Task: estimate the GAM result for Mg3Y3RhCuZn [P-6].
Answer: density of electronic states g(E) within roughly 0.4 eV on either side of the Fermi level 0.741 states/eV per atom

In experiments on Cu2Te (hexagonal, P6/mmm), the formation enthalpy is -41.8 kJ/mol (298 K).
Q: What does rVV10 give for Cu2Te [Cmcm]?
A: The E_f is 0.06 eV/atom.

Q: What does DFT-HSE06 give for GaO [P41212]?
A: The calculated band gap is 4.88 eV.

Experimentally, Ag3AuSe2 (I4132) has a band gap of 0.9 eV (powder, diffuse reflectance).
Q: What does r2SCAN-L give for Ag3AuSe2 [R32] (remark: doubtful: the gap is so narrow that the bands may be crossed or inverted)?
A: The calculated lowest direct bandgap is 0.566 eV.

Q: What does PET-OMat-S (machine-learned potential) give for Lu2Co2O3Se2 [I4/mmm] (remark: not the ground state)?
A: The isotropic shear modulus μ (Hill approximation) is 30.11 GPa, the isotropic Young's modulus in the Voigt–Reuss–Hill (VRH) scheme is 81.19 GPa, the elastic modulus C11 is 192.7 GPa, the elastic modulus C12 is 87.30 GPa, the elastic modulus C13 is 59.21 GPa and the elastic modulus C33 is 87.35 GPa.

Task: estimate the PET-OMat-S (machine-learned potential) result for Mo4V5CrCo2 [C2/m].
Answer: isotropic shear modulus μ (Hill approximation) 56.04 GPa, isotropic Young's modulus in the Voigt–Reuss–Hill (VRH) scheme 154.1 GPa, Poisson's ratio (Hill) 0.375, aggregate compressional wave velocity V_P 5.833 km s⁻¹, isotropic aggregate V_S 2.609 km s⁻¹ and elastic-constant Debye temperature T_D 367.2 K

In the lab, Si0.5Ge0.5 (alloy, amorphous) shows an optical gap of 1.43 eV (film, hydrogenated a-Si,Ge:H, about 50 at.% Ge, magnetron sputtered, Tauc plot).
Q: What does DFT-HSE06 give for zinc-blende SiGe?
A: The calculated band gap is 1.13 eV.

Q: What does DFT-r2SCAN give for Ru4Si3Ge [R3] (+1.2% uniaxial strain along [1-100])?
A: The total energy per atom referenced to zero strain is 1.634 meV atom⁻¹ and the uniaxial stress (tension positive) is 3.247 GPa.